Simulation summary

1. LaAu5 [P6/mmm]: GGA-PBEsol density of states within about 0.2 eV of the Fermi level 0.534 states/eV per atom, shear modulus (Hill average) 32.93 GPa, Young's modulus (Hill average) 91.21 GPa, elastic constant C11 187.6 GPa, elastic constant C12 104.3 GPa, elastic constant C13 102.0 GPa
2. CaO8TeZr2 [Cmmm, no. 65], biaxially strained by +1.5% in the (001) plane: HSE06 (remark: without LO-TO splitting) top optical phonon 782 cm-1
3. Ag2RhCu [P4mm], on the lattice of Ir2RhCu: HSE06 density of states within about 0.2 eV of the Fermi level 0.547 states/eV per atom, mean Fermi velocity 5.330 10⁵ m/s
4. CdF2H2O2Sr [Pm, no. 6]: GGA-PBEsol (remark: doubtful) hole mass (harmonic mean over directions) 2.695 m_e
5. Br5ClK2V2 [Amm2, no. 38], keeping the Rb2V2Br5Cl lattice: HSE06 mean distance to the nearest neighbour 2.814 Å, mean distance from the K site to its 12 nearest neighbours 3.843 Å
6. CaHf2N4Sr [P4mm, no. 99]: r²SCAN volume 16.2 Å³/atom
7. AsAu2Ca2P [P3m1, no. 156], [0001], [11-20] shear strain component = +3.6%: r²SCAN (remark: doubtful) energy relative to the unstrained cell 2.329 meV/atom, shear stress 0.960 GPa
8. YIn2S3 [P-3m1], on the lattice of YSc2S3: WC density of states within about 0.2 eV of the Fermi level 0.518 states/eV per atom
9. AgInTaZn [P4mm, no. 99]: HSE06 density of states within about 0.2 eV of the Fermi level 0.279 states/eV per atom, mean Fermi velocity 6.127 10⁵ m/s, shear modulus (Hill average) 50.52 GPa, Young's modulus (Hill average) 132.7 GPa, elastic constant C11 220.1 GPa, elastic constant C12 60.87 GPa
10. Ba4ClFN2 [R-3m, no. 166]: PET-MAD-S 1.6 (machine-learned potential) bulk modulus 45 GPa
11. CsH4N2Rb [Pm, no. 6], keeping the CsKH4N2 lattice: GGA-PBEsol static permittivity 17.4
12. Cr2Pt [Fd-3m, no. 227]: GGA-PBEsol bulk modulus 278 GPa
13. AgAl2LiSe4 [I-42m, no. 121]: r²SCAN calculated band gap 2.08 eV
14. MgHgZn2Te4 [P3m1]: GGA-PBEsol mean electron mass 0.06 m_e
15. Ca3Zn [Pm-3m, no. 221]: LDA (remark: doubtful) mean Fermi velocity 2.559 10⁵ m/s
16. BiSb3Sc4Se4 [I4mm, no. 107]: PET-OMat-S (machine-learned potential) volume 24.7 Å³/atom
17. AuGaLiY [F-43m, no. 216]: WC density of states within about 0.2 eV of the Fermi level 0.510 states/eV per atom
18. SrAuO2 [P4/mmm]: GGA-PBEsol (remark: without LO-TO splitting) top optical phonon 555 cm-1
19. Y2Rh4Al3Ga [Amm2]: rSCAN (remark: doubtful: it includes the strain energy of another functional's geometry) energy of mixing from YRh2Ga2 and YRh2Al2 in the I4/mmm structure -5.561 meV/atom
20. ZnSiO3 [Amm2]: rigid-ion Morse (force field) lowest optical phonon at the zone centre (negative if imaginary) 52.50 cm⁻¹
21. Ca3NSb [Pm-3m], at 4.5 GPa: PET-OMAD-S+D3(BJ) (machine-learned potential) volume 19.9 Å³/atom; vs experimental value: Ca3NSb (Pm-3m) at ambient pressure: volume = 22.87 Å³/atom (diffraction)
22. GeInS3 [C2/m, no. 12]: r2SCAN+D3(BJ) (remark: without LO-TO splitting) top optical phonon 426 cm-1
23. NiPtRu2 [Pmmm, no. 47]: GGA-PBEsol transverse speed of sound in a polycrystal 3.155 km/s, elastic Debye temperature 444.7 K
24. NiRu2W [P4/mmm, no. 123], uniaxial [001] strain of +2%, laterally clamped: r²SCAN (remark: doubtful: differences from other cells or methods may come from unequal k-meshes, smearings or other settings) lowest optical phonon at the zone centre (negative if imaginary) 96.71 cm⁻¹